CsGaS₃ (#14) by DD-r2SCANH with spin-orbit coupling -> theoretical band gap 4.7 eV [observed: band gap = 2.78 eV (powder, optical absorption edge)]
δ′-niobium(III) nitride (#194) by r²SCAN -> spin polarisation of the current, negative for the minority spin 0.00 %, lowest plasma frequency of any direction 2.92 eV, highest plasma frequency of any direction 3.42 eV, resistivity times mean free path 25.1 10⁻¹⁶ Ω m², resistivity times mean free path, along the best axis 20.0 10⁻¹⁶ Ω m², resistivity times mean free path, along the worst axis 28.7 10⁻¹⁶ Ω m²
RhSnS(100) surface (#14) by r2SCAN+rVV10 -> surface energy 1.2 J/m²
W7MoSe16 (P-6m2) by r2SCAN's bands fitted to HSE06's (with spin-orbit coupling) -> band gap of the bands used, in HSE06 with spin-orbit coupling 1.40 eV
spinel MgIn2O4 (Fd-3m) by r²SCAN -> volume 13 Å³ per atom
ordered CdTe₀.₂₅Se₀.₇₅ (#121), temperature: 300, bands: hse06, carriers: electrons, doping: 19 by AMSET without the carriers' screening of phonons (r2SCAN's bands fitted to HSE06's, with spin-orbit coupling) -> Seebeck coefficient with 10¹⁹ electrons per cm³ at 300 K by AMSET -78 μV/K, peak power factor with electrons at 300 K by AMSET 2.8 μW/(cm K²), peak power factor with electrons at 300 K by AMSET along the best axis 2.8 μW/(cm K²), ratio of the best axis's peak power factor with electrons at 300 K by AMSET to the worst axis's at that doping 1.0, peak figure of merit with electrons at 300 K for an assumed lattice 0.08
BaPtIn₃ (#107) by r²SCAN -> density 8.35 g/cm³, energy above competing phases 9 meV/atom, cohesive energy 3.67 eV/atom, states at Fermi level 0.48 per eV per atom
MgPd₂In₃ (#115) by r²SCAN -> shear modulus 24 GPa, Young's modulus 65 GPa
NiGeO₄ (#109), temperature: 300 by Boltzmann equation in the hybrid HSE06 (remark: metallic, and in good metals electrons carry most of the heat; the lattice part leaves out scattering by electrons, so may be too high) -> mean lattice thermal conductivity in HSE06 at 300 K 35.79 W/(m K), lattice thermal conductivity in its worst direction at 300 K by the Boltzmann equation in HSE06 29.49 W/(m K), ratio of the best direction's lattice thermal conductivity to the worst's at 300 K by the Boltzmann equation in HSE06 1.64, mean width of the phonons, as a share of their frequency, at 300 K by the Boltzmann equation in HSE06 0.63 %, share of the lattice thermal conductivity that is tunnelling between modes at 300 K by the Boltzmann equation in HSE06 1.40 %
Sc₃S₄ (#12) by r2SCAN+rVV10, for the best-conducting or the mean polarisation -> energy of the lowest plasmon for the best-conducting or the mean polarisation 1.33 eV
In₆Se₇ (#11), temperature: 300 by Boltzmann equation in PET-MAD, on a structure that the potential relaxed and DFT didn't -> mean lattice thermal conductivity at 300 K by the Boltzmann equation in a learned potential 0.60 W/(m K), lattice thermal conductivity in its best direction at 300 K by the Boltzmann equation in a learned potential 0.91 W/(m K), lattice thermal conductivity in its worst direction at 300 K by the Boltzmann equation in a learned potential 0.40 W/(m K), ratio of the best direction's lattice thermal conductivity to the worst's at 300 K by the Boltzmann equation in a learned potential 2.30, mean lattice thermal conductivity with one isotope of each element at 300 K by the Boltzmann equation in a learned potential 0.60 W/(m K), mean width of the phonons, as a share of their frequency, at 300 K by the Boltzmann equation in a learned potential 5.96 %
CaInO(BO₃) (#62) by r2SCAN, of the electrons alone, at long wavelengths -> birefringence 0.047, refractive index 1.812
Zr₁₀In₃Bi₃(10-10) surface (#189) by r2SCAN+rVV10 -> surface energy 1.6 J/m²
BiNiO(AsO₄) (#2) by r2SCAN+U, with HSE06's ε∞ -> static dielectric constant 13
monoclinic Gd2O3 (C2/m) by derived from displacements and Berry phases for the dielectric response (r2SCAN) -> lowest polar vibration 70 cm⁻¹
Cd8Te7S (P-42m) by HSE06 -> theoretical band gap 1.5 eV